C5HBrClN3S (P21/c): theory against experiment

Volume. Calculations give 14.93 Å³/atom with r2SCAN+rVV10. Experiment gives 15.42 Å³/atom (200 K, diffraction).